CsZnSbBr4Cl2 (#5) was studied in r2SCAN meta-GGA, where its formation energy equals -1.27 eV per atom. PoTeCl2 (#12) was studied in DD-PBE0+SOC, where its computed band gap equals 0.72 eV. Within r2SCAN meta-GGA, Be2C3 (#58) (under uniaxial strain of +2.4% in the [010] direction) is found to have an energy relative to the unstrained cell of 2.997 meV/atom and a uniaxial stress, positive in tension of 4.796 GPa. Al2SeS (Pmn21) was studied in PET-MAD-S 1.6 (machine-learned potential), where its lowest optical phonon at the zone centre (negative if imaginary) equals 62.91 cm⁻¹, its mean lattice thermal conductivity at 300 K equals 5.254 W/(m K) and its mean lattice thermal conductivity at 300 K with a single isotope of each element equals 5.358 W/(m K). Within BLYP, Rb2PdOSe (#44) ([010]–[001] shear strain: +5.4%) is found to have an energy relative to the unstrained cell of 0.866 meV/atom and a shear stress of 0.192 GPa. AgBGeO4 (#82) was studied in PET-OMAD-S (machine-learned potential), where its lowest optical phonon at the zone centre (negative if imaginary) equals 100.3 cm⁻¹, its mean lattice thermal conductivity at 300 K equals 4.393 W/(m K), its lattice thermal conductivity across the c axis at 300 K equals 4.569 W/(m K), its lattice thermal conductivity along the c axis at 300 K equals 4.043 W/(m K) and its mean lattice thermal conductivity at 300 K with a single isotope of each element equals 4.433 W/(m K). Ag2SiS3 (Cmc21) was studied in MACE-MPA-0 (machine-learned potential), where its formation energy equals -0.37 eV per atom. Na2NiPd2 (#12) was studied in HISS, where its net magnetic moment equals 0.20 μB per atom. Hf4FeNi (#123) was studied in DFT (PBEsol), where its volume equals 17.1 Å³ per atom. YPd2Ge2 (I4/mmm) (-0.5% uniaxial strain along [100]) was studied in HSE06 hybrid DFT, where its volume equals 18.2 Å³ per atom. Within DFT (PBEsol), Zn3CdTe4 (#215) is found to have a volume of 29.4 Å³ per atom. α-caesium antimony chloride (#164) (at the lattice parameters of Cs3As2Cl9) was studied in HSE06 hybrid DFT, where its computed band gap equals 2.89 eV. In the lab, unstrained Cs3Sb2Cl9 (P-3m1) shows an optical gap of 3.09 eV (powder). Within DFT-LDA, As2Se2IBr (#6) is found to have a computed band gap of 1.00 eV. GaAl4As5 (#119) was studied in r2SCAN meta-GGA, where its formation energy equals -0.60 eV per atom. CaB2ZrO6 (R-3c) was studied in WC, where its computed band gap equals 4.45 eV. BiSbO4 (I41/a) was studied in DFT-LDA, where its volume equals 13.1 Å³ per atom. Experimentally, BiSbO4 (C2/c) has a volume of 12.86 Å³/atom (293 K, diffraction). Ag2HgSiSSe3 (#8) was studied in DFT (PBEsol), where its lowest optical phonon at the zone centre (negative if imaginary) equals 19.37 cm⁻¹. Within HSE06 hybrid DFT, Ca2AuZn3 (#166) is found to have a density of states within about 0.2 eV of the Fermi level of 0.460 states/eV per atom. Within HSE06 hybrid DFT, SbBP2 (#156) is found to have a volume of 19.6 Å³ per atom. Within LAK, Rh5Al (P4/mmm) is found to have a volume of 14.3 Å³ per atom. Within DFT (PBEsol), SrMg2Hf2O7 (#139) is found to have an elastic Debye temperature of 524.9 K. Within evGW0@PBEsol, Ba2CaSeO6 (#225) is found to have a computed smallest direct gap of 4.814 eV. Within r2SCAN meta-GGA, Ni3Sn (#194) (+1.6% (0001) biaxial strain) (remark: without LO-TO splitting) is found to have a highest zone-center phonon frequency of 273 cm⁻¹. MgScCu2 (#225) was studied in DFT (PBEsol) (remark: without LO-TO splitting), where its highest zone-center phonon frequency equals 278 cm⁻¹.